Computed values

barium zirconium sulfide Ba$_{3}$Zr$_{2}$S$_{7}$ (I4/mmm) by r²SCAN+D3(BJ)-ATM -> calculated band-gap energy 0.80 eV [observed: Ba3Zr2S7 (P42/mnm): band gap 1.28 eV (single crystal, 295 K, photoluminescence peak)]
C54 titanium disilicide, +1% [001] uniaxial strain by PET-OMat-S (machine-learned potential) -> atomic volume 14.2 Å³ per atom [observed: unstrained TiSi2 (Fddd): volume 14.14 Å³/atom (diffraction)]